formula & space group & system & experimental value & theory & remark & result \\
\hline
rock salt cadmium(II) oxide & - & - & cohesive energy 148 kcal/mol, or 3.21 eV per atom (six-coordinate structure) & r2SCAN+rVV10 & - & binding energy per atom relative to free atoms 3.40 eV per atom \\
antifluorite magnesium stannide & - & - & bulk modulus 41 GPa & r2SCAN+D3 & - & B_0 48 GPa \\
SrAuSi3 & I4mm, tetragonal & - & - & r2SCAN+rVV10, corrected for spin-orbit coupling & - & formation energy -0.4 eV per atom \\
silicon pyrophosphate & Pa-3, cubic & - & - & r2SCANh & - & calculated smallest valence-to-conduction band separation at the same k-point 7.77 eV \\
Cs2Ag2TiS4 & P42/mcm & - & a = 6.024, c = 13.566 Å (153 K, X-ray diffraction) & BEEF-vdW & - & cell parameter a 6.180 Å; cell length c 14.075 Å \\
zirconium trichloride & P63/mcm, hexagonal & - & ZrCl3 (phase not stated): formation enthalpy -1.85 eV/atom (298 K) & optB86b-vdW & - & formation energy -2.0 eV per atom \\
gallium(III) phosphide & - & - & shear modulus 56.5 GPa, Young's modulus 140 GPa, Poisson's ratio 0.31 (single crystal), C11 141.2 GPa (single crystal, 300 K), C12 62.5 GPa (cubic, single crystal) & DFT-PBE & - & orientation-averaged shear modulus G 51.3 GPa; aggregate Young's modulus 126 GPa; Poisson's ratio of a randomly oriented polycrystal 0.227; elastic stiffness constant C11 125 GPa; elastic stiffness constant C12 52.5 GPa; elastic stiffness constant C13 52.5 GPa \\
delafossite silver indium oxide & R-3m, rhombohedral & - & - & vdW-DF2 & - & formation energy -1.2 eV per atom \\
zircon-type terbium vanadate & - & - & - & r2SCANh & 4f levels left out & calculated band gap 4.3 eV \\
tetragonal lanthanum oxychloride & - & - & a = 4.113, c = 6.871 Å (PbFCl type, X-ray diffraction) & DFT (r2SCAN) & - & cell parameter a 4.116 Å; cell length c 6.945 Å \\
osmium diantimonide & Pnnm, orthorhombic & - & band gap 0.2 eV & HSE06+D3 & - & calculated band gap 0.8 eV \\
1T-vanadium diselenide & - & - & - & OFR2 & - & local spin moment on V 0.95 μB \\
aluminum arsenide & - & - & zone-centre LO phonon 402 cm⁻¹ (300 K) & RPBE & - & frequency of the highest optical mode at Γ with LO–TO splitting 376 cm⁻¹; LO phonon frequency at Γ 376 cm⁻¹ \\
BaAg2SnS4 & I222, orthorhombic & - & - & r2SCAN0 & - & formation energy -1.0 eV per atom \\
alpha-boron suboxide & - & - & - & rev-vdW-DF2 & - & formation energy -0.7 eV per atom \\
La2O2(SO4) & C2/c & - & - & r2SCAN+D4 & - & average volume per atom 14 A^3/atom \\
titanium trisulfide & P21/m, monoclinic & r2SCAN+rVV10 optimized structure & band gap 0.9 eV (77 K, photocurrent spectroscopy) & DD-RSH-CAM & - & calculated band gap 1.2 eV \\
NaV2O5 & Pmmn, orthorhombic & - & a = 11.316, b = 3.611, c = 4.797 Å (alpha' high-temperature orthorhombic, 300 K, X-ray diffraction, on the paper's own axes) & hybrid DFT (HSE06) & - & cell parameter a 3.579 Å; unit-cell edge length b 11.216 Å; cell length c 5.000 Å \\
tetragonal CsPb2Br5 & - & - & bulk modulus 11.5 GPa (tetragonal layered, high-pressure diffraction) & vdW-DF3-opt2 & - & B_0 19 GPa \\
L21 Ru2MnGe & - & - & - & r2SCAN+rVV10 & - & formation energy -0.4 eV per atom \\
garnet-type Co3Al2Si3O12 & - & - & volume 9.40 Å³/atom (diffraction) & rev-vdW-DF2 & - & average volume per atom 9 A^3/atom \\
CdI2-type magnesium iodide & - & - & a = 4.14, c = 6.9 Å (CdI2 type) & optB86b-vdW & - & cell parameter a 4.158 Å; cell length c 6.854 Å \\
β-NaFeO2-type lithium gallium sulfide & - & - & - & hybrid DFT (HSE06) & - & formation energy -1.1 eV per atom \\
wurtzite cadmium selenide & - & - & volume 28.05 Å³/atom (diffraction) & OFR2 & - & average volume per atom 28 A^3/atom \\